alpha-MoSi$_{2}$
functional: SCAN
volume: 13 Å³ per atom
lab value: volume 13.42 Å³/atom (diffraction)